Calculated properties

compound & symmetry & case & lab value & theory & V/N [A^3/atom] \\
\hline
Hf2FeIr & P4/mmm & - & - & MACE-MPA-0 (machine-learned potential) & 16.6 \\
Ca2Ni3CuGaSi & P3m1 & - & - & MACE-MPA-0 (machine-learned potential) & 18.0 \\
Ga$_{2}$K$_{2}$As$_{3}$ & P2$_{1}$/c, no. 14 & ε_[100] = +0.75%, uniaxial & unstrained Ga2K2As3 (P21/c): volume 25.95 Å³/atom (diffraction) & DFT-HSE06 & 26.6 \\
EuCa2Sn4 & Immm & - & - & DFT-r2SCAN & 30.9 \\